Calculated properties

tetragonal VPd₇ (No. 139), +2% axial strain in the [110] direction | GFN1-xTB (tight binding) (remark: without LO-TO splitting) | top optical phonon 204 cm-1
hexagonal V₄NiGaC₂ (No. 187) | DFT-HSE06 (remark: without LO-TO splitting) | top optical phonon 713 cm-1
orthorhombic Mg₃RhGa₂ (No. 71), -1% axial strain in the [100] direction | DFT-HSE06 (remark: doubtful: it relaxed to a cell whose proportions differ from the given one's by over 8%; without LO-TO splitting) | top optical phonon 293 cm-1
rhombohedral potassium azide (No. 166) | PET-OMat-S (machine-learned potential) (remark: without LO-TO splitting) | top optical phonon 2165 cm-1; vs experimental value: KN3 (I4/mcm): highest zone-centre phonon 2002 cm⁻¹ (infrared)
tetragonal MgHgS₂ (No. 115), -3% strain along the [100] axis, no transverse cell relaxation | DFT-r2SCAN (remark: without LO-TO splitting) | top optical phonon 369 cm-1
cubic MnIrCo₄ (No. 216) | DFT-r2SCAN (remark: without LO-TO splitting) | top optical phonon 396 cm-1
tetragonal InGa₂AlSb₄ (No. 111) | DFT-PBEsol (remark: without LO-TO splitting) | top optical phonon 306 cm-1
Sc4Co (I4/m) | DFT-r2SCAN (remark: without LO-TO splitting) | top optical phonon 235 cm-1
MgLuCu2 (Fm-3m) | DFT-r2SCAN (remark: without LO-TO splitting) | top optical phonon 243 cm-1
rhombohedral HgCd₂S₂Se (No. 160), lattice fixed to that of HgMg₂S₂Se | DFT-PBEsol (remark: without LO-TO splitting) | top optical phonon 302 cm-1
tetragonal ZrGa₂In (No. 123) | DFT-PBEsol (remark: without LO-TO splitting) | top optical phonon 207 cm-1
tetragonal Ta₅Fe (No. 123) | MACE-MPA-0 (machine-learned potential) (remark: without LO-TO splitting) | top optical phonon 215 cm-1
cubic TiRuIrGa (No. 216) | PET-OMAD-S (machine-learned potential) (remark: without LO-TO splitting) | top optical phonon 242 cm-1
tetragonal TiWCu (No. 107) | DFT-HSE06 (remark: without LO-TO splitting) | top optical phonon 260 cm-1
orthorhombic V₅Ru (No. 65), (100) plane strained biaxially by -1.5% | DFT-HSE06 (remark: without LO-TO splitting) | top optical phonon 336 cm-1
Ti₃GaC₂ MAX phase | PET-MAD-S 1.6 (machine-learned potential) (remark: without LO-TO splitting) | top optical phonon 647 cm-1
SrRuCdH6 (R3m) | AM05 (remark: without LO-TO splitting) | top optical phonon 1859 cm-1
triclinic Ag₂InGaSeTe₃ (No. 1), at p = 2 GPa | DFT-r2SCAN (remark: without LO-TO splitting) | top optical phonon 232 cm-1
MgScCuSn (F-43m), on the lattice of MgScPdSn | PET-OMAD-S (machine-learned potential) (remark: without LO-TO splitting) | top optical phonon 227 cm-1
trigonal LaScNi₂Ga₂ (No. 164) | MACE-MPA-0 (machine-learned potential) (remark: without LO-TO splitting) | top optical phonon 221 cm-1
L12 TiAl3 (Pm-3m), +1% biaxial strain in the (001) plane | PET-MAD-S 1.6 (machine-learned potential) (remark: without LO-TO splitting) | top optical phonon 360 cm-1
monoclinic LiCuGa₂Se₂S₂ (No. 5), +2.4% equibiaxial strain in (010), other strain components zero | DFT-r2SCAN (remark: without LO-TO splitting) | top optical phonon 343 cm-1
monoclinic CdPb₃Sn₂S₆ (No. 6) | SOGGA (remark: without LO-TO splitting) | top optical phonon 247 cm-1
rhombohedral TaNbCo₃Ag (No. 160) | SevenNet-l3i5 (machine-learned potential) (remark: without LO-TO splitting) | top optical phonon 353 cm-1